We ran mTASK on the (110) surface of TiPtCuAl in F-43m (8.6 Å film) and found that its theoretical band gap is 0.00 eV.
When a (11-20)-oriented surface of Mo3Ru5 in P-6m2, no. 187 (5.5 Å film) is calculated with HSE06 hybrid DFT, the theoretical band gap is 0.00 eV.
When a (1 1 0)-oriented surface of K2LiInAs2 in Cmce, no. 64 (9.9 Å film) is calculated with GGA-PBEsol, the theoretical band gap is 0.74 eV.
When Ca2PbBr6 in P-31m, no. 162 is calculated with HSE06 hybrid DFT, the theoretical band gap is 4.54 eV.
We ran r²SCAN+rVV10 on a sheet of Bi3SbGa2Te9 in Cm (2 layers) and found that its theoretical band gap is 0.39 eV.
When a (1 0 0)-oriented surface of AgCuAl2S4 in I-42m, no. 121 (13.3 Å film) is calculated with HSE06 hybrid DFT, the theoretical band gap is 1.76 eV.
We ran MS2 on Sr2MoO4 in Fmmm and found that its theoretical band gap is 0.00 eV. Measurements on Sr2MoO4 (I4/mmm) find a band gap of 0 eV (a metal, no gap).
When a (11-20)-oriented surface of Hf4AuZnN2 in P-6m2, no. 187 (6.4 Å film) is calculated with HSE06 hybrid DFT, the theoretical band gap is 0.00 eV.